First-principles data

[r2SCAN] Y3BiS6 [P21/m], (001) surface: ionization potential = 5.73 eV
[r2SCAN] CsCl-type iron rhodium, (110) slab: surface energy = 2.09 J/m²
[r2SCAN] ordered Mg₀.₈Cd₀.₂Se [P3m1]: density = 3.74 g/cm³, energy above competing phases = 2 meV/atom, cohesive energy = 3.38 eV/atom
[HSE06] Al₃SiCN₃ [Pm]: computed least direct gap = 5.03 eV, density = 3.26 g/cm³, energy above competing phases = 47 meV/atom
[HSE06+D3] ZnCu₂SiTeSe₃ [Cm]: computed band gap = 1.53 eV
[r2SCAN] U₂Ba₃N₆ [I4/mmm]: net moment = 0.00 μB per atom
[HSE06] AsPO₅ [P2₁2₁2₁]: volume = 11.3 Å³ per atom [experiment: volume 11.14 Å³/atom (diffraction)]
[r2SCAN] RhSe2 [Pnma]: volume = 19.7 Å³ per atom [experiment: RhSe2 (Pa-3): volume 17.84 Å³/atom (diffraction)]
[r2SCAN+rVV10] Cs₆SeCl₄ [R3̄c]: energy of formation = -1.94 eV per atom
[HSE06] tetragonal WCaSr₂O₆: computed band gap = 4.60 eV [experiment: WCaSr2O6 (P21/c): optical gap 3.6 eV (at room temperature, from the onset of optical absorption)]
[HSE06] arsenopyrite-type RuSbTe [P2₁/c]: computed band gap = 1.50 eV [experiment: band gap 0.5 eV (thermal gap, from data above 500 K, resistivity vs temperature)]
[r2SCAN] Ti₃Hf₂C₄ [C2/m]: energy of formation = -0.94 eV per atom